RPBE predicts that cubic SrCl<sub>2</sub> has a volume of 30.9 Å³/atom. As measured, SrCl2 (Fm-3m) has a volume of 28.23 Å³/atom (diffraction).
revTPSS predicts that ZnSO<sub>4</sub>·7H<sub>2</sub>O in P2<sub>1</sub>2<sub>1</sub>2<sub>1</sub> has an isotropic shear modulus of 11.5 GPa, an isotropic Young's modulus of 29.7 GPa, an isotropic Poisson's ratio of 0.291, an elastic constant C11 of 38.4 GPa, an elastic constant C12 of 18.0 GPa and an elastic constant C13 of 17.9 GPa.
DFT-PBEsol predicts that FeB-type HfSi has a volume of 16.7 Å³/atom. As measured, it has a volume of 16.97 Å³/atom (diffraction).
RPA gives B31 NiSi (geometry optimized with r2SCAN) an energy of formation of -0.38 eV/atom. In the lab, NiSi (Pnma) shows a formation enthalpy of -0.447 eV/atom.